Measurements on C9H7N5 (P-1) at ambient pressure find a volume of 10.68 Å³/atom (293 K, diffraction). HSE06+D3 gives C9H7N5 (P-1) (at 1.5 GPa) an atomic volume of 9.4 Å^3/atom.
r2SCAN gives Pd1 Se1 Sn1 Te3 (P3m1, No. 156) ((0001) biaxial strain, ε = -0.75%) an atomic volume of 27.0 Å^3/atom.